With DFT (LDA), we obtain for tetragonal Pt-Ni-Zn compound Pt5NiZn4 in P4/mmm a magnetic moment per atom of 0.06 μB per atom.
With DFT-PBEsol, we obtain for tetragonal Cr-Fe-Al compound CrFe5Al2 in I4/mmm (+2.4% uniaxial strain along [001]) a magnetic moment per atom of 0.50 μB per atom.
Calculations on tetragonal manganese cobalt titanium silicide MnCoTiSi2 in I-4m2 with DFT-PBEsol yield a magnetic moment per atom of 0.51 μB per atom.
With DFT-r2SCAN, we obtain for beta-O (-1% biaxial strain in the (0001) plane) a magnetic moment per atom of 1.00 μB per atom.
Calculations on tetragonal Cs2CrClBr5 in I4mm (spins alternating (101) planes) with AM05 yield a magnetic moment per atom of 0.00 μB per atom.
With DFT-PBEsol, we obtain for rhombohedral Fe-Au compound FeAu in R-3m a magnetic moment per atom of 1.43 μB per atom.
Calculations on Co7Al in Fm-3m (+1.6% biaxial strain in the (001) plane) with DFT-r2SCAN yield a magnetic moment per atom of 1.45 μB per atom.
Calculations on VMnGaC in P-6m2 with TASK yield a magnetic moment per atom of 0.74 μB per atom.
Calculations on trigonal Fe-Al-Ga compound Fe3Al2Ga in P-3m1 with PBEsol+SOC yield a magnetic moment per atom of 0.34 μB per atom.
With DFT-r2SCAN, we obtain for L12 PtNi3 (+3% uniaxial strain along [110]) a magnetic moment per atom of 0.70 μB per atom. Experimentally, unstrained PtNi3 (Cu3Au type, Pm-3m) has a saturation moment per atom of 0.415 μB (0 K, ordered state).
With DFT-r2SCAN, we obtain for tetragonal U-Ni-Ga compound UNiGa5 in P4/mmm (remark: not the ground state) a magnetic moment per atom of 0.32 μB per atom.
Calculations on tetragonal cesium calcium manganese fluoride Cs2CaMnF6 in P4/mmm with DFT-r2SCAN yield a magnetic moment per atom of 0.00 μB per atom.
Calculations on orthorhombic MnCoSi in Pnma (+2% uniaxial strain along [010]) with PBEsol+SOC yield a magnetic moment per atom of 1.20 μB per atom.
Calculations on monoclinic copper silver bismuth fluoride CuAgBiF8 in Cm (-2.25% uniaxial strain along [100]) with DFT-HSE06 yield a magnetic moment per atom of 0.09 μB per atom.
Calculations on MnAsSiO in Pmma with DFT-PBEsol (remark: not the ground state) yield a magnetic moment per atom of 0.73 μB per atom.
Calculations on tetragonal V-Ru-Co-Ga compound VRuCoGa in P4mm with r²SCAN+SOC yield a magnetic moment per atom of 0.30 μB per atom. Experiment gives VRuCoGa (alloy, Pm-3m) a saturation moment per atom of 0.21 μB (5 K, VSM magnetisation isotherm up to 40 kOe).
With DFT-HSE06, we obtain for trigonal Ho2CN2O2 in P-3m1 a magnetic moment per atom of 1.14 μB per atom.
Calculations on trigonal V2Sn3S3Se7 in P3m1 (on the lattice of V2Pt3S3Se7) with v2-sregTM yield a magnetic moment per atom of 0.16 μB per atom.
Calculations on CsCl-type FeAl with v2-sregTM yield a magnetic moment per atom of 0.34 μB per atom.
Calculations on β-MnO2 in P42/mnm (+0.75% biaxial strain in the (001) plane) with DFT (LDA) yield a magnetic moment per atom of 0.00 μB per atom.
Calculations on monoclinic C2H4N2NiO4 in P21/c with HISS (remark: not the ground state) yield a magnetic moment per atom of 0.15 μB per atom.
With DFT-r2SCAN, we obtain for tetragonal Ni-Cu compound Ni4Cu3 in I4/mmm (on the lattice of Zn4Cu3) a magnetic moment per atom of 0.37 μB per atom.
Calculations on rhombohedral Ru-Co-Ni-Al compound Ru2CoNi2Al3 in R3m (+3% uniaxial strain along [1-100]) with DFT-HSE06 (remark: doubtful: the cells may be in different spin or electronic states, so their differences needn't come from the stated change) yield a magnetic moment per atom of 0.43 μB per atom.
With DFT-PBEsol, we obtain for tetragonal Mn-Ni-Al compound MnNi2Al5 in I4/mmm a magnetic moment per atom of 0.29 μB per atom.
Calculations on cubic manganese rhodium sulfide MnRh2S4 in Fd-3m with DFT-r2SCAN yield a magnetic moment per atom of 0.00 μB per atom.
With optB88-vdW, we obtain for tetragonal NiCo2Ir2ZnGa2 in P4mm a magnetic moment per atom of 0.30 μB per atom.
Calculations on orthorhombic cobalt gold silicide Co2Au5Si in Pbam with PBEsol+SOC yield a magnetic moment per atom of 0.24 μB per atom.
Calculations on Gd2CuO4 in I4/mmm (at 8 GPa) with DFT-PBEsol yield a magnetic moment per atom of 2.00 μB per atom.
Calculations on TiCo8 in I4/mmm with DFT-r2SCAN (remark: doubtful) yield a magnetic moment per atom of 1.35 μB per atom.
Calculations on trigonal Pu2O2S in P-3m1 with DFT-r2SCAN yield a magnetic moment per atom of 2.00 μB per atom.
With vdW-DF-C09, we obtain for cubic SrPbZrVO6 in F-43m (on the lattice of SrCaZrVO6) a magnetic moment per atom of 0.10 μB per atom.
With r²SCAN+D3(BJ), we obtain for hexagonal vanadium selenide VSe2 in P63mc a magnetic moment per atom of 0.33 μB per atom.